Relaxed structures from a DFT study of Ag on Nb's site in Nb2O5 (C2/c)

They can include metastable forms and reference structures, such as a clean host or a free molecule. Learned potentials proposed many of the starting structures, and made any amorphous part.

A periodic cell (AgNb19O50, charge +1, atomic moments summing to 0.9 μB), relaxed in r2SCAN with forces of up to 1.01 eV/Å left:
70
Lattice="6.3972 -7.3394 0.0298 -7.8231 -2.4465 5.3619 -4.9713 -7.3394 -5.4214" pbc="T T T"
O 1.05 -14.102 -4.7
Nb -0.883 -13.362 -4.078
Nb -3.571 -10.915 -4.088
Ag -3.438 -6.3 -3.727
O -1.697 -15.002 -3.409
O -1.714 -10.143 -3.377
O -4.23 -9.407 -2.926
O 2.108 -12.019 -2.844
O -0.672 -12.514 -2.494
O -7.086 -10.042 -2.519
O -0.675 -7.608 -2.477
O -3.215 -11.801 -2.083
O 3.181 -9.438 -2.027
O -3.145 -6.998 -1.846
Nb -4.126 -13.276 -1.407
Nb -7.799 -8.526 -1.384
O -6.015 -7.75 -1.424
Nb 2.176 -6.092 -1.408
O -5.977 -12.803 -1.277
Nb 2.2 -11.012 -1.332
Nb -1.343 -10.896 -1.347
O 0.427 -10.22 -1.315
Nb -4.266 -8.547 -1.286
Nb -1.334 -6.058 -1.263
O 0.419 -5.303 -1.285
O -8.819 -11.823 -0.756
O -2.592 -14.398 -0.653
O -2.414 -9.418 -0.688
O 3.919 -6.965 -0.718
O -2.406 -4.511 -0.668
O -4.947 -10.114 -0.238
O 1.438 -7.589 -0.182
O -4.94 -5.172 -0.194
O 1.418 -2.701 -0.243
O -5.855 -15.703 0.009
O -1.47 -11.977 0.121
O -7.935 -14.286 0.192
O -7.766 -9.47 0.16
O -1.395 -2.142 0.185
O -1.384 -7.049 0.264
O -10.296 -10.222 0.618
O -4.008 -12.707 0.664
O -3.928 -7.711 0.693
O 2.41 -5.222 0.728
O -3.918 -2.786 0.679
O -6.757 -11.778 1.291
Nb -4.985 -11.107 1.329
Nb -8.557 -11.002 1.332
O -0.335 -9.33 1.328
Nb 1.429 -8.583 1.345
O -6.731 -6.883 1.289
Nb -8.532 -6.178 1.322
Nb -4.965 -6.145 1.35
Nb -2.133 -8.613 1.389
O -0.337 -4.393 1.394
Nb -2.14 -3.69 1.355
O -3.186 -10.159 1.964
O -3.11 -5.246 2.005
O -9.422 -7.693 2.087
O -5.716 -9.52 2.428
O -5.621 -4.607 2.483
O 0.734 -7.081 2.584
O -8.536 -5.163 2.829
O -2.131 -7.638 2.928
O -4.638 -6.975 3.362
O -4.627 -2.05 3.354
O -1.069 -10.3 3.849
Nb -2.859 -10.976 4.023
Nb -2.843 -6.033 4.042
Nb -5.668 -3.568 4.003

A periodic cell (AgNb19O50, charge +1, atomic moments summing to 2.8 μB), relaxed in r2SCAN with forces of up to 0.59 eV/Å left:
70
Lattice="6.3972 -7.3394 0.0298 -7.8231 -2.4465 5.3619 -4.9713 -7.3394 -5.4214" pbc="T T T"
O 1.099 -14.148 -4.469
Nb -0.972 -13.351 -4.064
Nb -3.602 -10.863 -4.069
Ag -3.332 -6.198 -3.803
O -1.699 -15.009 -3.401
O -1.711 -10.144 -3.387
O -4.229 -9.366 -2.95
O 2.104 -11.921 -2.908
O -0.695 -12.515 -2.487
O -7.077 -10.054 -2.509
O -0.704 -7.611 -2.476
O -3.22 -11.785 -2.084
O 3.19 -9.428 -2.024
O -3.176 -6.972 -1.789
Nb -4.103 -13.271 -1.407
Nb 2.204 -11.026 -1.359
Nb -1.335 -10.873 -1.354
Nb -7.793 -8.537 -1.384
O -6.02 -7.75 -1.43
Nb 2.17 -6.102 -1.407
O -5.968 -12.84 -1.258
O 0.432 -10.208 -1.312
Nb -4.251 -8.492 -1.293
Nb -1.344 -6.076 -1.255
O 0.417 -5.327 -1.299
O -8.797 -11.852 -0.777
O -2.585 -14.401 -0.65
O -2.412 -9.405 -0.697
O 3.942 -6.961 -0.697
O -2.399 -4.503 -0.674
O 1.428 -2.73 -0.263
O -4.933 -10.104 -0.249
O 1.453 -7.594 -0.173
O -4.928 -5.181 -0.215
O -6.207 -15.849 -0.073
O -1.461 -11.969 0.111
O -7.899 -14.32 0.202
O -7.748 -9.464 0.166
O -1.393 -2.127 0.193
O -1.363 -7.043 0.285
O -10.249 -10.239 0.551
O -3.988 -12.696 0.661
O -3.931 -7.726 0.709
O 2.377 -5.217 0.741
O -3.912 -2.784 0.698
O -6.76 -11.761 1.281
Nb -4.987 -11.096 1.304
Nb -8.565 -10.995 1.321
O -0.342 -9.348 1.322
O -6.718 -6.876 1.282
Nb -8.507 -6.151 1.32
Nb -4.956 -6.138 1.342
Nb -2.14 -8.619 1.38
Nb 1.414 -8.602 1.35
O -0.341 -4.383 1.394
Nb -2.151 -3.688 1.353
O -3.176 -10.166 1.966
O -3.1 -5.258 2.005
O -9.387 -7.675 2.082
O -5.71 -9.526 2.43
O -5.615 -4.615 2.466
O 0.73 -7.105 2.603
O -8.497 -5.149 2.84
O -2.128 -7.651 2.922
O -4.638 -6.984 3.366
O -4.626 -2.06 3.353
O -1.056 -10.294 3.909
Nb -2.889 -10.992 4.014
Nb -2.838 -6.055 4.035
Nb -5.647 -3.589 4.005

A periodic cell (AgNb19O50, charge +3, atomic moments summing to 0.9 μB), relaxed in r2SCAN with forces of up to 0.30 eV/Å left:
70
Lattice="6.3972 -7.3394 0.0298 -7.8231 -2.4465 5.3619 -4.9713 -7.3394 -5.4214" pbc="T T T"
O 1.196 -13.921 -4.527
Nb -0.978 -13.503 -3.995
Nb -3.578 -10.877 -4.046
Ag -3.296 -6.127 -3.878
O -1.699 -10.17 -3.359
O -1.73 -15.081 -3.345
O -4.224 -9.395 -2.95
O 2.213 -11.969 -2.933
O -0.67 -12.532 -2.507
O -7.093 -10.107 -2.499
O -0.701 -7.649 -2.42
O -3.209 -11.842 -2.087
O 3.195 -9.431 -1.993
O -3.191 -6.994 -1.756
Nb -4.122 -13.31 -1.401
Nb 2.215 -11.024 -1.351
O -6.054 -7.786 -1.444
Nb 2.171 -6.084 -1.378
O -6.008 -12.844 -1.271
Nb -1.342 -10.888 -1.348
O 0.437 -10.247 -1.318
Nb -7.813 -8.592 -1.332
Nb -4.262 -8.491 -1.301
O 0.408 -5.338 -1.312
Nb -1.362 -6.096 -1.237
O -8.798 -11.916 -0.696
O -2.424 -9.44 -0.684
O 3.984 -6.944 -0.668
O -2.393 -4.497 -0.673
O -2.622 -14.447 -0.64
O -4.946 -10.115 -0.23
O -4.953 -5.193 -0.229
O 1.437 -2.711 -0.235
O -6.518 -15.327 -0.081
O 1.475 -7.566 -0.121
O -7.56 -14.491 0.148
O -1.48 -12.009 0.117
O -7.736 -9.512 0.215
O -1.344 -2.037 0.218
O -1.364 -7.051 0.309
O -10.276 -10.16 0.593
O -4.014 -12.717 0.666
O -3.959 -7.728 0.724
O 2.524 -5.178 0.724
O -3.916 -2.796 0.654
O -6.768 -11.794 1.34
Nb -5.004 -11.094 1.315
O -0.374 -9.389 1.3
O -6.773 -6.917 1.254
Nb -5.036 -6.165 1.309
Nb -8.544 -6.133 1.309
Nb -2.058 -3.529 1.255
Nb -8.55 -11.009 1.372
Nb -2.162 -8.612 1.366
Nb 1.361 -8.642 1.354
O -0.326 -4.399 1.367
O -3.083 -5.22 1.938
O -3.178 -10.184 1.987
O -9.427 -7.753 2.056
O -5.689 -9.525 2.471
O -5.617 -4.634 2.484
O 0.713 -7.14 2.611
O -2.145 -7.647 2.908
O -8.507 -5.183 2.859
O -4.603 -6.965 3.375
O -4.622 -2.113 3.352
Nb -2.853 -5.863 3.709
O -1.062 -10.227 3.925
Nb -2.866 -10.936 3.961
Nb -5.697 -3.601 4.016

A periodic cell (AgNb19O50, charge +6, atomic moments summing to 1.7 μB), relaxed in r2SCAN with forces of up to 0.43 eV/Å left:
70
Lattice="6.3972 -7.3394 0.0298 -7.8231 -2.4465 5.3619 -4.9713 -7.3394 -5.4214" pbc="T T T"
O -5.353 -7.033 -4.257
Nb -3.402 -10.981 -4.199
Ag -3.587 -6.18 -4.188
Nb -0.685 -13.639 -4.044
O -1.676 -10.158 -3.441
O -1.761 -15.051 -3.325
O -4.156 -9.429 -3.026
O -0.643 -12.488 -2.605
O -7.059 -10.036 -2.533
O -0.942 -7.588 -2.521
O -3.162 -11.819 -2.141
O 3.204 -9.418 -2.05
O -3.523 -6.716 -1.717
O -4.55 -5.718 -1.676
Nb -4.142 -13.188 -1.388
O -6.019 -12.658 -1.393
Nb -1.305 -10.978 -1.394
O 0.508 -10.335 -1.439
Nb -4.299 -8.736 -1.36
Nb -7.835 -8.516 -1.384
Nb -1.351 -6.02 -1.363
O -6.063 -7.849 -1.342
Nb 2.175 -6.123 -1.296
O 0.407 -5.315 -1.321
Nb 2.317 -10.731 -1.009
O -8.814 -11.937 -0.761
O -2.441 -9.426 -0.768
O -2.671 -14.4 -0.695
O 4.016 -6.919 -0.718
O -2.397 -4.462 -0.685
O -5.038 -10.178 -0.308
O -4.923 -5.273 -0.316
O 1.441 -2.687 -0.324
O 1.471 -7.578 -0.14
O -1.46 -12.034 0.08
O -1.393 -2.111 0.132
O -7.989 -9.533 0.169
O -1.441 -7.024 0.166
O -7.296 -14.366 0.259
O -10.329 -10.239 0.535
O -6.03 -14.297 0.57
O -4.006 -12.608 0.619
O 2.68 -5.153 0.597
O -3.991 -7.784 0.674
O -3.947 -2.749 0.704
O -0.362 -9.365 1.242
O -6.868 -7.019 1.226
Nb -8.461 -11.071 1.336
Nb -2.128 -8.573 1.291
Nb -8.658 -6.157 1.302
Nb -1.908 -3.583 1.302
O -6.703 -11.782 1.387
Nb -4.964 -10.995 1.372
Nb -5.133 -6.428 1.4
O -0.21 -4.413 1.373
Nb 1.29 -8.46 1.482
O -3.049 -5.205 1.909
O -3.14 -10.147 1.968
O -9.745 -7.633 1.97
O -5.63 -4.659 2.226
O -5.693 -9.475 2.461
O 0.595 -7.075 2.62
O -8.53 -5.159 2.816
O -2.141 -7.651 2.895
O -4.659 -6.954 3.269
O -4.645 -2.133 3.3
Nb -2.795 -5.884 3.641
Nb -5.618 -3.724 3.811
O -0.95 -10.2 3.924
Nb -2.712 -10.865 3.969

A periodic cell (AgNb19O50, charge +5, atomic moments summing to 0.9 μB), relaxed in r2SCAN with forces of up to 0.50 eV/Å left:
70
Lattice="6.3972 -7.3394 0.0298 -7.8231 -2.4465 5.3619 -4.9713 -7.3394 -5.4214" pbc="T T T"
O -5.335 -7.052 -4.287
Ag -3.544 -6.218 -4.271
Nb -3.387 -10.978 -4.21
Nb -0.661 -13.651 -4.05
O -1.678 -10.172 -3.432
O -1.756 -15.045 -3.35
O -4.169 -9.456 -3.013
O -0.622 -12.497 -2.604
O -7.045 -10.038 -2.543
O -0.98 -7.57 -2.516
O -3.159 -11.835 -2.138
O 3.182 -9.421 -2.063
O -3.521 -6.703 -1.72
O -4.545 -5.701 -1.682
Nb -4.131 -13.191 -1.373
O -6.013 -12.666 -1.383
Nb -1.304 -10.976 -1.419
O 0.507 -10.327 -1.436
Nb -4.298 -8.728 -1.361
Nb -7.807 -8.524 -1.378
O -6.037 -7.824 -1.382
Nb -1.361 -6.013 -1.351
Nb 2.171 -6.123 -1.283
O 0.401 -5.322 -1.323
Nb 2.307 -10.726 -1.001
O -8.804 -11.947 -0.761
O -2.432 -9.42 -0.771
O -2.661 -14.4 -0.688
O 4.011 -6.928 -0.714
O -2.404 -4.455 -0.686
O 1.416 -2.783 -0.375
O -5.024 -10.171 -0.306
O -4.927 -5.265 -0.312
O 1.466 -7.58 -0.127
O -1.47 -12.023 0.067
O -1.404 -2.121 0.115
O -7.805 -9.503 0.159
O -1.447 -7.025 0.168
O -7.289 -14.383 0.257
O -10.334 -10.298 0.511
O -6.023 -14.304 0.598
O -4.02 -12.608 0.629
O 2.688 -5.167 0.603
O -3.995 -7.76 0.686
O -3.953 -2.753 0.712
O -6.853 -6.979 1.232
Nb -8.603 -10.978 1.28
O -0.364 -9.355 1.253
Nb -2.148 -8.594 1.293
Nb -8.661 -6.154 1.293
Nb -1.898 -3.596 1.302
O -6.784 -11.738 1.351
Nb -5.055 -11.016 1.365
Nb -5.119 -6.38 1.428
O -0.207 -4.421 1.375
Nb 1.296 -8.462 1.502
O -3.034 -5.212 1.916
O -3.163 -10.147 1.966
O -9.727 -7.646 1.951
O -5.589 -4.647 2.312
O -5.696 -9.475 2.476
O 0.591 -7.078 2.634
O -8.541 -5.159 2.811
O -2.136 -7.656 2.893
O -4.643 -6.968 3.287
O -4.625 -2.118 3.311
Nb -2.788 -5.895 3.658
O -0.975 -10.194 3.912
Nb -5.626 -3.677 3.915
Nb -2.731 -10.872 3.951

A periodic cell (AgNb19O50, charge +2, atomic moments summing to 1.7 μB), relaxed in r2SCAN with forces of up to 0.56 eV/Å left:
70
Lattice="6.3972 -7.3394 0.0298 -7.8231 -2.4465 5.3619 -4.9713 -7.3394 -5.4214" pbc="T T T"
O -5.268 -6.833 -4.158
Nb -0.618 -13.496 -4.057
Nb -3.512 -11.009 -4.129
Ag -3.467 -6.045 -3.887
O -1.735 -10.12 -3.41
O -1.719 -15.034 -3.33
O 2.11 -11.882 -2.935
O -4.245 -9.465 -2.936
O -0.693 -12.463 -2.543
O -7.042 -10.182 -2.535
O -0.714 -7.628 -2.509
O -3.229 -11.798 -2.088
O 3.195 -9.425 -1.986
O -3.236 -6.985 -1.836
Nb -7.718 -8.733 -1.573
Nb -4.36 -13.212 -1.515
O -6.135 -12.65 -1.406
Nb -1.397 -10.939 -1.381
Nb -4.249 -8.544 -1.369
O -6.083 -7.8 -1.36
Nb 2.142 -10.956 -1.339
O 0.371 -10.204 -1.332
Nb -1.399 -6.14 -1.332
Nb 2.121 -6.076 -1.34
O 0.355 -5.325 -1.343
O -8.905 -11.859 -0.737
O -2.459 -9.442 -0.698
O -2.429 -4.527 -0.7
O -2.761 -14.523 -0.65
O 3.946 -6.951 -0.645
O -4.1 -15.052 -0.516
O -4.97 -5.183 -0.253
O -5.009 -10.084 -0.219
O 1.434 -7.598 -0.196
O 1.41 -2.62 -0.2
O -1.491 -12.04 0.095
O -8.033 -9.506 0.128
O -7.799 -14.365 0.156
O -1.402 -7.055 0.239
O -1.411 -2.149 0.22
O -3.999 -12.633 0.605
O -10.36 -10.089 0.599
O -3.933 -2.795 0.635
O -3.956 -7.733 0.704
O 2.471 -5.194 0.672
Nb -2.135 -3.823 1.224
O -6.727 -11.784 1.328
Nb -8.471 -11.065 1.308
Nb -4.932 -11.037 1.334
O -0.352 -9.331 1.325
Nb 1.413 -8.591 1.34
O -6.824 -6.894 1.25
Nb -5.026 -6.201 1.264
Nb -2.149 -8.602 1.373
Nb -8.575 -6.096 1.353
O -0.338 -4.442 1.35
O -3.193 -5.26 1.949
O -3.158 -10.171 1.993
O -9.551 -7.686 2.025
O -5.744 -4.648 2.4
O -5.689 -9.511 2.485
O 0.683 -6.996 2.455
O -2.137 -7.623 2.905
O -8.509 -5.159 2.884
O -4.646 -2.14 3.244
O -4.687 -6.961 3.333
Nb -5.731 -3.628 3.896
O -1.081 -10.196 3.983
Nb -2.965 -6.088 4.026
Nb -2.867 -10.941 4.087

A periodic cell (AgNb19O50, charge +2, atomic moments summing to 1.9 μB), relaxed in r2SCAN with forces of up to 0.83 eV/Å left:
70
Lattice="6.3972 -7.3394 0.0298 -7.8231 -2.4465 5.3619 -4.9713 -7.3394 -5.4214" pbc="T T T"
Nb -3.434 -10.995 -4.172
O -5.401 -7.026 -4.175
Nb -0.681 -13.649 -4.028
Ag -3.493 -6.305 -3.918
O -1.767 -15.102 -3.362
O -1.694 -10.187 -3.415
O 1.749 -11.954 -3.187
O -4.189 -9.474 -2.997
O -7.064 -10.087 -2.557
O -0.749 -12.572 -2.503
O -0.734 -7.616 -2.505
O -3.234 -11.825 -2.098
O 3.175 -9.483 -2.036
O -3.228 -6.996 -1.817
Nb -4.112 -13.253 -1.35
Nb -1.342 -11.004 -1.381
O 0.432 -10.249 -1.384
Nb -7.791 -8.556 -1.392
Nb -4.229 -8.585 -1.399
O -6.031 -7.827 -1.39
O -6.011 -12.821 -1.315
Nb -1.406 -6.11 -1.329
Nb 2.161 -6.055 -1.334
O 0.38 -5.35 -1.334
Nb 2.208 -10.835 -1.074
O -8.772 -11.963 -0.785
O -2.617 -14.425 -0.668
O -2.423 -9.477 -0.727
O 3.986 -6.959 -0.681
O -2.435 -4.522 -0.699
O -4.954 -5.235 -0.339
O 1.412 -2.791 -0.331
O -4.946 -10.117 -0.249
O 1.455 -7.565 -0.122
O -1.482 -12.02 0.123
O -7.776 -9.513 0.143
O -1.415 -2.163 0.135
O -1.381 -7.06 0.237
O -7.535 -14.329 0.341
O -10.251 -10.307 0.472
O 2.596 -5.192 0.635
O -3.975 -2.792 0.649
O -4.008 -12.679 0.659
O -3.936 -7.734 0.703
O -6.243 -14.026 0.848
O -6.776 -6.919 1.247
Nb -5.03 -6.183 1.24
O -6.761 -11.703 1.295
Nb -8.589 -11.004 1.292
Nb -5.003 -11.025 1.336
O -0.36 -9.384 1.294
Nb -2.152 -8.62 1.315
Nb -8.585 -6.202 1.343
Nb -1.964 -3.656 1.286
Nb 1.328 -8.498 1.444
O -0.259 -4.451 1.377
O -3.048 -5.267 1.939
O -3.156 -10.187 1.999
O -9.565 -7.694 2.034
O -5.571 -4.663 2.415
O -5.667 -9.519 2.502
O 0.641 -7.098 2.633
O -8.508 -5.162 2.837
O -2.101 -7.726 2.919
O -4.599 -6.998 3.336
O -4.624 -2.128 3.319
Nb -2.834 -5.99 3.737
Nb -2.785 -10.909 3.975
O -1.022 -10.22 3.976
Nb -5.648 -3.637 3.984

A periodic cell (AgNb19O50, charge +4, atomic moments summing to 1.8 μB), relaxed in r2SCAN with forces of up to 0.77 eV/Å left:
70
Lattice="6.3972 -7.3394 0.0298 -7.8231 -2.4465 5.3619 -4.9713 -7.3394 -5.4214" pbc="T T T"
Nb -3.405 -10.975 -4.213
O -5.402 -7.063 -4.153
Ag -3.516 -6.225 -4.235
Nb -0.65 -13.645 -4.057
O -1.699 -10.164 -3.432
O -1.782 -15.022 -3.329
O -4.186 -9.451 -3.008
O -0.619 -12.472 -2.59
O -7.051 -10.017 -2.547
O -0.955 -7.565 -2.52
O -3.187 -11.85 -2.129
O 3.18 -9.432 -2.065
O -3.518 -6.699 -1.712
O -4.548 -5.686 -1.699
O -6.02 -12.612 -1.43
Nb -1.299 -10.998 -1.437
O 0.509 -10.305 -1.421
Nb -4.297 -8.734 -1.35
Nb -7.801 -8.51 -1.372
Nb -1.343 -5.998 -1.358
Nb -4.158 -13.193 -1.342
O -6.035 -7.816 -1.35
Nb 2.176 -6.116 -1.281
O 0.416 -5.305 -1.306
Nb 2.301 -10.726 -0.992
O -8.792 -11.985 -0.787
O -2.437 -9.417 -0.784
O -2.66 -14.4 -0.662
O 4.005 -6.929 -0.706
O -2.412 -4.458 -0.676
O 1.391 -2.781 -0.38
O -5.021 -10.176 -0.296
O -4.945 -5.26 -0.314
O 1.461 -7.568 -0.115
O -7.31 -14.43 0.13
O -1.476 -12.006 0.067
O -1.417 -2.127 0.103
O -7.776 -9.509 0.155
O -1.445 -7.039 0.152
O -6.009 -14.376 0.395
O -10.264 -10.339 0.45
O 2.651 -5.148 0.592
O -4.027 -12.625 0.657
O -3.993 -7.757 0.681
O -3.959 -2.747 0.719
O -6.838 -6.966 1.24
O -6.785 -11.778 1.313
Nb -8.613 -10.977 1.269
O -0.351 -9.365 1.27
Nb -2.138 -8.61 1.272
Nb -8.648 -6.157 1.317
Nb -1.918 -3.601 1.311
Nb -5.078 -11.029 1.375
Nb -5.1 -6.36 1.425
O -0.223 -4.418 1.366
Nb 1.304 -8.447 1.517
O -3.036 -5.219 1.889
O -3.172 -10.145 1.97
O -9.648 -7.61 2.051
O -5.572 -4.653 2.326
O -5.716 -9.499 2.488
O 0.575 -7.083 2.664
O -8.501 -5.114 2.806
O -2.119 -7.661 2.852
O -4.631 -6.988 3.283
O -4.621 -2.118 3.317
Nb -2.78 -5.908 3.655
Nb -2.727 -10.871 3.945
Nb -5.631 -3.664 3.94
O -0.98 -10.172 3.953

A periodic cell (AgNb47O120, charge -4), relaxed in r2SCAN:
168
Lattice="-12.7944 0 -0.0595 -3.5454 7.3394 -10.813 -3.5454 -7.3394 -10.813" pbc="T T T"
O -7.707 0.19 -20.307
O -10.341 -0.348 -19.595
O -12.849 0.274 -19.117
O -15.644 -0.286 -18.745
O -11.765 -2.087 -18.265
O -18.145 0.345 -18.083
Nb -6.376 -1.167 -17.576
Nb -9.954 -1.135 -17.63
O -8.172 -0.444 -17.556
Nb -16.37 1.271 -17.611
Nb -12.798 1.261 -17.578
O -14.562 1.989 -17.525
O -17.365 -2.094 -16.95
O -10.961 0.385 -16.937
O -17.369 2.836 -16.942
O -7.094 -2.729 -16.419
O -13.457 -0.276 -16.396
O -7.085 2.162 -16.414
O -9.961 -2.169 -16.103
O -16.329 0.29 -16.038
O -9.933 2.734 -16.034
O -12.462 -2.832 -15.592
O -6.082 -0.379 -15.49
O -12.457 2.105 -15.541
O -8.856 -4.442 -14.916
Nb -10.637 -3.698 -14.922
Nb -7.074 -3.704 -14.882
O -15.275 -2.001 -14.939
Nb -13.477 -1.315 -14.867
Nb -17.045 -1.243 -14.923
O -8.869 0.461 -14.89
Nb -10.664 1.195 -14.894
Nb -7.09 1.183 -14.876
O -15.284 2.915 -14.885
Nb -17.071 3.646 -14.906
Nb -13.502 3.657 -14.883
O -11.668 -0.345 -14.281
O -11.647 4.505 -14.251
O -5.287 -2.798 -14.214
O -5.28 2.085 -14.202
O -14.105 -4.521 -13.897
O -7.819 -2.166 -13.731
O -14.221 0.282 -13.743
O -7.794 2.74 -13.717
O -14.145 5.152 -13.714
O -17.064 -5.14 -13.425
O -10.619 -2.734 -13.382
O -17.053 -0.278 -13.372
O -17.065 4.627 -13.368
O -10.629 2.151 -13.34
O -13.126 -2.03 -12.925
O -13.158 2.787 -12.858
O -6.788 -4.517 -12.846
O -6.79 0.365 -12.827
O -6.784 5.283 -12.824
O -16.016 -2.801 -12.259
Nb -11.378 -6.071 -12.207
Nb -7.822 -6.039 -12.19
O -9.604 -5.317 -12.229
Nb -4.952 -3.594 -12.172
Nb -11.451 -1.223 -12.212
Nb -7.856 -1.178 -12.193
O -9.611 -0.465 -12.238
Nb -14.194 1.262 -12.212
Nb -4.982 1.259 -12.165
O -15.991 1.983 -12.205
Nb -11.349 3.695 -12.188
Nb -7.787 3.731 -12.18
O -9.565 4.444 -12.193
Nb -14.182 6.212 -12.169
Nb -14.315 -3.81 -12.146
Nb -4.975 6.19 -12.147
O -12.339 5.217 -11.614
O -15.047 -5.25 -11.451
O -12.388 -4.535 -11.534
O -6.009 -2.079 -11.517
O -12.4 0.377 -11.539
O -6.001 2.808 -11.518
O -14.928 4.575 -11.091
O -8.531 -2.704 -11.013
O -14.904 -0.279 -11.032
O -8.523 2.166 -11.036
O -8.541 7.08 -11.04
O -11.323 -7.041 -10.671
O -11.347 -2.139 -10.66
O -4.976 5.136 -10.66
O -4.967 -4.606 -10.648
O -4.978 0.287 -10.626
O -11.35 2.723 -10.637
O -13.762 6.794 -10.297
O -7.565 -5.239 -10.187
O -13.919 -2.847 -10.195
O -13.887 2.091 -10.16
O -7.501 -0.357 -10.149
O -7.497 4.542 -10.145
Ag -14.961 -6.199 -9.482
Nb -5.64 -6.172 -9.501
O -10.306 -4.425 -9.5
Nb -12.119 -3.736 -9.495
Nb -8.53 -3.727 -9.486
O -3.916 -1.969 -9.484
Nb -14.906 -1.292 -9.51
Nb -5.71 -1.278 -9.485
O -10.298 0.45 -9.494
Nb -12.088 1.185 -9.504
Nb -8.523 1.186 -9.497
O -3.907 2.91 -9.461
Nb -14.914 3.649 -9.53
Nb -5.695 3.637 -9.474
O -10.303 5.359 -9.533
Nb -12.133 6.11 -9.501
Nb -8.546 6.103 -9.495
O -13.114 -0.354 -8.863
O -6.715 -2.81 -8.826
O -6.711 2.085 -8.835
O -13.09 4.504 -8.845
O -12.95 -5.204 -8.717
O -9.232 2.744 -8.367
O -2.951 -4.407 -8.35
O -9.238 -2.154 -8.316
O -2.841 0.28 -8.309
O -2.795 5.181 -8.312
O -12.076 -2.672 -7.983
O -5.689 -0.278 -7.955
O -12.077 2.152 -7.956
O -5.671 4.632 -7.951
O -5.667 -5.165 -7.901
O -8.232 -4.538 -7.451
O -14.589 -2.043 -7.477
O -8.202 0.373 -7.457
O -14.6 2.805 -7.469
Nb -6.362 -3.676 -6.798
Nb -2.83 -3.634 -6.785
Nb -12.782 -1.196 -6.808
Nb -9.208 -1.184 -6.776
O -11.003 -0.448 -6.786
Nb -6.398 1.26 -6.787
Nb -2.824 1.258 -6.772
O -4.611 1.991 -6.789
Nb -12.803 3.721 -6.817
Nb -9.228 3.715 -6.816
O -11.013 4.44 -6.809
O -4.635 -2.866 -6.715
O -13.815 0.368 -6.155
O -7.415 2.808 -6.16
O -7.43 -2.096 -6.133
O -9.929 2.13 -5.715
O -9.962 -2.715 -5.619
O -3.543 -0.27 -5.606
O -12.784 -2.154 -5.253
O -6.376 0.278 -5.256
O -12.783 2.722 -5.286
O -8.903 -0.347 -4.743
O -2.515 2.089 -4.73
O -2.516 -2.773 -4.648
O -5.335 -1.976 -4.064
Nb -7.144 -1.27 -4.094
Nb -3.561 -1.25 -4.06
O -11.716 0.468 -4.101
Nb -13.505 1.177 -4.123
Nb -9.947 1.26 -4.106
O -8.089 2.078 -3.468
O -1.737 -0.346 -3.383
O -4.266 0.298 -2.912
O -7.11 -0.285 -2.554
O -9.622 0.385 -2.081
O -12.438 -0.468 -1.453
O -2.488 0.378 -0.724
